Computed values

DFT (r2SCAN) gives Rb2TiO3 (rubidium metatitanate) (P-1, triclinic) an electron self-trapping energy of 0.52 eV, a separation between the self-trapped electron level and the bottom of the conduction band of 1.75 eV and a Ti-centered electron polaron level depth of 1.75 eV.
HSE06 with spin-orbit coupling where it matters, at 300 K gives As2Se3 (arsenic(III) selenide) (P21/c, monoclinic) (carriers: holes) a HSE06 hole DOS mass of 1.49 m_0.
DFT (r2SCAN) predicts that Fe2Co (I4/mmm, tetragonal) has an incompressibility of 196 GPa.
r2SCAN+rVV10 gives the PbSn3Nb4O12F4 (100) surface (P-1, triclinic) an E_surf of 0.3 J/m².
r2SCAN+U+rVV10 gives La5W2O12 (C2/m, monoclinic) a crystallographic density Dx of 7.20 g/cm3 and a decomposition energy (negative if stable) of 23 meV atom⁻¹.
DFT (r2SCAN) gives NiAl6TiO12 (P-1, triclinic) a heat of formation of -3.1 eV per atom.
r2SCAN+rVV10 gives Rh5Bi8 (C2/m) an atomic volume of 24 Å³ per atom.
DFT (r2SCAN) predicts that Y16InSi11 (P-4, tetragonal) has a heat of formation of -0.8 eV per atom.
r2SCAN+rVV10 predicts that ordered GeTe0.5Se0.5 (Pmc21, orthorhombic) has an atomic volume of 26 Å³ per atom.
r2SCAN+rVV10 gives CsKZnBe2Te4 (C2/m, monoclinic) a crystallographic density Dx of 4.68 g/cm3, a decomposition energy (negative if stable) of 32 meV atom⁻¹ and a crystal binding energy relative to isolated atoms of 3.11 eV per atom.
DFT (r2SCAN) gives Ba2LaTaO6 (P21/c) an atomic volume of 16 Å³ per atom.
hybrid DFT (HSE06) predicts that Mg2As2O7 (magnesium diarsenate) (P21/c, monoclinic) has a theoretical Eg^dir of 5.05 eV and a theoretical Eg^SOC of 4.95 eV.
DFT (r2SCAN) predicts that LuAsO4 (I41/a) has a crystallographic density Dx of 7.76 g/cm3, a decomposition energy (negative if stable) of 8 meV atom⁻¹ and a crystal binding energy relative to isolated atoms of 5.67 eV per atom.
hybrid DFT (HSE06) gives LaPr3Ga4O12 (Pm) (remark: 4f levels left out) a theoretical Eg^SOC of 5.45 eV.
DFT (r2SCAN) gives Ba3Si2Se2 (P21/m, monoclinic) an atomic volume of 35 Å³ per atom.
HSE06 (on a learned potential's structures, which DFT didn't relax again where its forces were small, with any size correction from that potential's own relaxations, and in HSE06's lattice) predicts that Ba3Sc2WO9 (P-3m1, trigonal) (ion: H, by: interstitial, directions: 1) has an Em (H_i, lowest-barrier path, HSE06) of 0.25 eV.
Experimentally, Cd0.25Zn0.75O (alloy, P63mc) has a band gap of 2.46 eV (film, near-band-edge luminescence). hybrid DFT (HSE06) predicts that ordered Cd0.25Zn0.75O (P-43m, cubic) has a theoretical energy band gap of 1.9 eV.
DFT (r2SCAN) gives Mn5Fe5Ga2 (C2/m, monoclinic) a heat of formation of 0.0 eV per atom.
DFT (r2SCAN) predicts that Cs3Pd2 (R-3) has a crystallographic density Dx of 4.59 g/cm3, a decomposition energy (negative if stable) of 164 meV atom⁻¹ and a crystal binding energy relative to isolated atoms of 1.92 eV per atom.
r2SCAN+rVV10 predicts that InAl7Sb8 (Pmn21) has a heat of formation of -0.2 eV per atom.
hybrid DFT (HSE06) predicts that NaSr2(SO4)2(OH) (P3121, trigonal) has a theoretical Eg^dir of 6.67 eV.
PBE0 predicts that OsC3O3Cl2 (P31, trigonal) has a heat of formation of -0.8 eV per atom.
r2SCAN+rVV10 predicts that Sc3SbSe6 (C2/m, monoclinic) has a net magnetization of 0.0 μ_B/atom.
hybrid DFT (HSE06) gives SrIn2S4 (strontium thioindate) (I422, tetragonal) a theoretical Eg^dir of 3.35 eV.
DFT (r2SCAN) gives the AgHgVO4 (100) surface (P21/c, monoclinic) (remark: perhaps lowered by a distortion) an E_surf of 0.5 J/m².
DFT (r2SCAN) gives the MnFe4Ga (021) surface (P-1, triclinic) an E_surf of 2.0 J/m².
DFT (r2SCAN) gives La3Tm2Ru2 (C2/c, monoclinic) (remark: 4f moments left out) a net magnetization of 0.0 μ_B/atom.
hybrid DFT (HSE06) predicts that Ag3BeAlSi4O12 (Cc, monoclinic) has an atomic volume of 17 Å³ per atom.
r2SCAN+rVV10 predicts that RbH2S3 (P1, triclinic) has a net magnetization of 0.0 μ_B/atom.
DFT (r2SCAN) gives a (110) slab of ZrP2 (zirconium diphosphide) (I4/mcm, tetragonal) an E_surf of 1.4 J/m².
the study of adsorption in the RPA (on RPBE's orbitals and structures) predicts that the (0001) surface of Ni3InGeS2 (R-3m) (sites: 2) has a RPA site-preference energy of CO (top minus best other site) of -0.01 eV.
DFT (r2SCAN) predicts that GdGaAl22Ge6O48 (P1, triclinic) has an atomic volume of 10 Å³ per atom.